DFT results

DFT-PBEsol gives GaInAsSb (space group Pmm2, no. 25) (at 2 GPa) a calculated energy gap of 0.00 eV.
LAK predicts that Pb<sub>2</sub>SSe (space group P4/mmm, no. 123) has a calculated energy gap of 0.77 eV. When PbS0.5Se0.5 (alloy, Fm-3m) is measured, the band gap is 0.33 eV (300 K).
DFT-r2SCAN predicts that SnPdAg<sub>2</sub> (space group Pm, no. 6) (+2% biaxial strain in the (001) plane) has a calculated energy gap of 0.00 eV.
HSE03 gives cubic Ag<sub>2</sub>O a calculated energy gap of 0.88 eV. As measured, it has a band gap of 1.2 eV (300 K).
SevenNet-0 (machine-learned potential) gives VNaO<sub>2</sub> (space group C2/m, no. 12) (+0.5% biaxial strain in the (001) plane) an E<sub>strain</sub> of 0.400 meV per atom and an average in-plane stress (σ<sub>xx</sub> + σ<sub>yy</sub>)/2 (tensile > 0) of 1.137 GPa.
DFT-PBEsol predicts that FeMnP<sub>2</sub> (space group Pmn2<sub>1</sub>, no. 31) (+2.25% shear strain between [001] and [100]) has a mean nearest-neighbour distance of 2.222 Å, a shortest Mn–neighbor distance in the first coordination shell of 2.221 Å and a maximum distance from Mn to its first-shell neighbors of 2.317 Å.
PBE+D3(BJ) gives S3SeVW (space group P3m1, trigonal) a V/N of 17.5 Å³/atom.
DFT-PBE gives ZnMg<sub>7</sub>O<sub>8</sub> (space group Cmmm, no. 65) a calculated energy gap of 3.84 eV.
PET-OMat-S (machine-learned potential) gives GaSc4N5 (space group I4/m) (remark: without LO-TO splitting) a highest-frequency Γ mode without LO–TO splitting of 553 1/cm.
DFT-PBE gives PdSrO<sub>2</sub> (space group P4/mmm, no. 123) a density ρ of 6.419 g/cm³, a mean nearest-neighbour distance of 2.210 Å, an a of 4.101 Å, a c-axis lattice parameter of 3.477 Å and a ⟨d<sub>NN</sub>⟩ (Sr site, 4-fold coordination) of 2.688 Å.
LAK predicts that SnAu<sub>3</sub> (space group P-6m2, no. 187) has a mean density of states in a window of roughly ±0.2 eV centred on E<sub>F</sub> of 0.296 states/eV per atom and a mean magnitude of the group velocity on the Fermi surface of 12.17 10⁵ m/s.
DFT (LDA) predicts that SnSb<sub>2</sub>O<sub>6</sub> (space group R3, no. 146) (remark: doubtful: it includes the strain energy of another functional's geometry) has a ΔE<sub>f</sub> of -1.57 eV per atom.
DFT-PBEsol predicts that Al<sub>5</sub>Ni<sub>3</sub> (space group P4/mmm, no. 123) has a V/N of 12.7 Å³/atom.
DFT-r2SCAN predicts that Cu2NiSn (space group Fm-3m) has a V/N of 13.5 Å³/atom. Measurements on it find a volume of 13.26 Å³/atom (diffraction).
DFT-HSE06 predicts that SnPbI<sub>4</sub> (space group R-3m, no. 166) has a calculated minimum vertical band gap of 2.532 eV.
PET-MAD-S 1.6 (machine-learned potential) predicts that GaBAsSb (space group R3m, no. 160) (remark: doubtful: it relaxed to a cell whose proportions differ from the given one's by over 8%) has an elastic stiffness c11 of 139.1 GPa, an elastic stiffness c12 of 56.93 GPa, an elastic stiffness c13 of 9.44 GPa, an elastic stiffness c33 of 35.13 GPa and an elastic stiffness c44 of -8.99 GPa.